- In₃GaPAs₃ (space group #156), -0.75% (0001) biaxial strain: DFT (PBEsol) volume 25.8 Å³/atom
- UNiP₂ (space group #129): DFT (PBEsol) volume 15.3 Å³/atom
- Si₂C₃ (space group #74): HSE06+D3(BJ) volume 10.5 Å³/atom
- Bi₃SbV₄O₁₆ (space group #3), -1.6% (100) biaxial strain: PET-OMat-S (machine-learned potential) volume 13.5 Å³/atom
- ilmenite NiTiO3 (space group R-3): MACE-MPA-0 (machine-learned potential) volume 10.4 Å³/atom; vs measured: volume = 10.11 Å³/atom (diffraction)
- RuCoNi₂Si₈ (space group #166): HISS volume 12.9 Å³/atom
- Pt₃S₂Se₂Te₂ (space group #156), ε_[112̄0] = -1.5%, uniaxial: rev-vdW-DF2 volume 21.0 Å³/atom
- WMo₃N₄ (space group #12), ε_[001] = +1%, uniaxial: DFT (PBEsol) volume 9.9 Å³/atom
- Ga₇N₆Sb (space group #160): DFT (PBEsol) volume 13.4 Å³/atom
- Y4Ir3Au (space group P4/mmm), at 6 GPa: r2SCAN-L volume 20.0 Å³/atom
- L10 VRh, under an applied pressure of 9 GPa: AM05 volume 12.7 Å³/atom; vs measured: VRh (P4/mmm) at ambient pressure: volume = 13.58 Å³/atom (diffraction)
- Sc₂Se₂Te (space group #71), -0.5% (001) biaxial strain: PET-OMat-S (machine-learned potential) volume 27.0 Å³/atom
- TiRh7 (space group Fm-3m), +1% biaxial strain in the (110) plane: DFT (PBEsol) volume 13.8 Å³/atom
- SeF6 (space group Im-3m), at 6 GPa: DFT-LDA volume 12.1 Å³/atom
- Au₂N₄TeSe (space group #2), ordering with P1̄ symmetry, 100% of pairs unlike: r2SCAN+D3(BJ) volume 24.3 Å³/atom
- C₆H₁₈B₃Cl₆N₃Pb₃ (space group #161): rVV10 volume 14.0 Å³/atom
- TiHf₂VO₈ (space group #21): DFT (PBEsol) volume 12.4 Å³/atom
- SnTe₂ (space group #164): optB88-vdW volume 33.3 Å³/atom
- Mo₃Co₂Cu₃ (space group #189): r2SCAN meta-GGA volume 13.2 Å³/atom
- La₂Co₄InGa₃ (space group #115), ε_[001] = -0.5%, uniaxial: MACE-MPA-0 (machine-learned potential) volume 18.2 Å³/atom
- FePtAl₂ (space group #123): DFT-LDA volume 12.5 Å³/atom
- Cd5SeTe4 (space group I-4): PBEsol+D3 volume 32.1 Å³/atom
- Mg₄LaAl₃ (space group #123), -3% (100) biaxial strain: DFT-LDA volume 22.1 Å³/atom
- UCo₆Ge₆ (space group #191): HSE06 hybrid DFT (remark: doubtful) volume 13.3 Å³/atom
- BiNbO4 (space group Cmc21), +2% uniaxial strain along [010]: DFT (PBEsol) volume 13.9 Å³/atom; vs measured: unstrained BiNbO4 (P-1): volume = 13.55 Å³/atom (diffraction)
- Ti2RhAl5 (space group C2/m): r2SCAN meta-GGA volume 15.4 Å³/atom
- Ca₂CdAsBi (space group #36): r2SCAN meta-GGA volume 28.1 Å³/atom
- La₄Bi₃Te (space group #13), -0.5% (100) biaxial strain: HISS volume 35.7 Å³/atom
- Sr4Pt3P (space group Pmm2): DFT-LDA volume 25.1 Å³/atom
- AgCu₂Al₃In (space group #38): r2SCAN meta-GGA volume 15.9 Å³/atom
- CaCoSn₂ (space group #129), under an applied pressure of 6 GPa: r2SCAN+rVV10 volume 20.5 Å³/atom
- MoTaS₄ (space group #59): HSE06+D3(BJ) volume 17.5 Å³/atom